Computed values

We ran SevenNet-0 (machine-learned potential) on Ba2ZnO3 in Immm and found that its average volume per atom is 18 Å^3/atom. Experimentally, Ba2ZnO3 (C2/c) has a volume of 17.36 Å³/atom (diffraction).
We ran PBEsol on LuTaSe4 in P2/c (-2% uniaxial strain along [010]) and found that its average volume per atom is 23 Å^3/atom.
We ran SevenNet-l3i5 (machine-learned potential) on RbAg2RhF6 in R-3 ((11-20) in-plane biaxial strain of +0.8%) and found that its average volume per atom is 18 Å^3/atom.
We ran r²SCAN on Ti5Zn in P4/mmm and found that its average volume per atom is 17 Å^3/atom.
When K3YNb2O8 in P-3m1 is calculated with r²SCAN, the average volume per atom is 18 Å^3/atom.
When RbLuO2 in P63/mmc is calculated with PBEsol, the average volume per atom is 16 Å^3/atom. In the lab, RbLuO2 (R-3m) shows a volume of 15.98 Å³/atom (diffraction).
When Ga5N2Sb3 in Imm2 is calculated with SOGGA, the average volume per atom is 18 Å^3/atom.
When B2 CoFe in Pm-3m (-3% biaxial strain in the (111) plane) is calculated with PET-OMat-S (machine-learned potential) (remark: doubtful: this method may have relaxed the cell to another structure than the given one), the average volume per atom is 11 Å^3/atom. Experiment gives unstrained CoFe (Pm-3m) a volume of 11.66 Å³/atom (diffraction).
When ordered In0.5Al0.5MoO4 in P-3m1 ((0001) in-plane biaxial strain of -0.5%) is calculated with PET-OMAD-S (machine-learned potential), the average volume per atom is 16 Å^3/atom.
When Hg3ZnSeTe3 in R3m is calculated with PBEsol, the average volume per atom is 31 Å^3/atom.
When Th2N2ClF in R3m is calculated with r²SCAN, the average volume per atom is 19 Å^3/atom.
We ran PBEsol on ordered CdSe0.25Te0.75 in P4/mmm and found that its average volume per atom is 26 Å^3/atom.
We ran HSE06 on Ti6HfAl in P-6m2 and found that its average volume per atom is 18 Å^3/atom.
When ordered Hf0.5Zr0.5RuP in P-4m2 is calculated with PBEsol, the average volume per atom is 17 Å^3/atom.
When PtSi in P4/nmm is calculated with MS2, the average volume per atom is 14 Å^3/atom. Measurements on PtSi (Pnma) find a volume of 14.79 Å³/atom (diffraction).
We ran SevenNet-0 (machine-learned potential) on Co6Zn3Si2Ge in Cmmm ((001) in-plane biaxial strain of -2%) and found that its average volume per atom is 11 Å^3/atom.
We ran HISS on W2RuCu in Cmmm and found that its average volume per atom is 14 Å^3/atom.
When Ta3Pd2 in I4/mmm is calculated with PBEsol (remark: doubtful: it relaxed to a cell whose proportions differ from the given one's by over 8%), the average volume per atom is 16 Å^3/atom.
We ran r2SCAN+rVV10 on V3Fe in Pm-3n ((001) in-plane biaxial strain of -2.25%) and found that its average volume per atom is 12 Å^3/atom.
We ran SCAN+rVV10 on CaO4 in P2/m and found that its average volume per atom is 12 Å^3/atom.
When ordered Cs0.75Li0.25Br in Pm-3m is calculated with LDA, the average volume per atom is 40 Å^3/atom.
When B3As2Sb in I-4m2 is calculated with r²SCAN, the average volume per atom is 15 Å^3/atom.
When Sn2VS3Se3 in P3m1 (under an applied pressure of 1 GPa) is calculated with rVV10, the average volume per atom is 23 Å^3/atom.
When ordered Ga0.75Al0.25As0.5Sb0.5 in R3m (-2% [1-100] uniaxial strain) is calculated with r²SCAN, the average volume per atom is 26 Å^3/atom.
We ran r²SCAN on rocksalt InAs in Fm-3m and found that its average volume per atom is 23 Å^3/atom. Experiment gives InAs (F-43m) a volume of 27.79 Å³/atom (diffraction).
We ran rev-vdW-DF2 on WO3 in P4/nmm ((100) in-plane biaxial strain of -3.6%) (remark: doubtful: the cell's symmetry or starting geometry may have kept it from a lower structure) and found that its average volume per atom is 13 Å^3/atom. As measured, unstrained WO3 (P4/nmm) has a volume of 13.83 Å³/atom (diffraction).
When RuNi2AgAl4 in P4/mmm is calculated with rev-vdW-DF2, the average volume per atom is 13 Å^3/atom.
We ran LDA on ordered Sn0.5Ge0.5 in P-6m2 (+1.5% [0001] uniaxial strain) and found that its average volume per atom is 27 Å^3/atom.
We ran r²SCAN on Sc2N in P63mc and found that its average volume per atom is 16 Å^3/atom.
We ran r2SCAN+D3(BJ) on Bi2OSe2 in C2/m and found that its average volume per atom is 25 Å^3/atom.
When HgSiSe in Pmn21 is calculated with SCAN+rVV10, the average volume per atom is 24 Å^3/atom.
When Heusler Zr2TiAl is calculated with LDA (remark: doubtful), the average volume per atom is 19 Å^3/atom.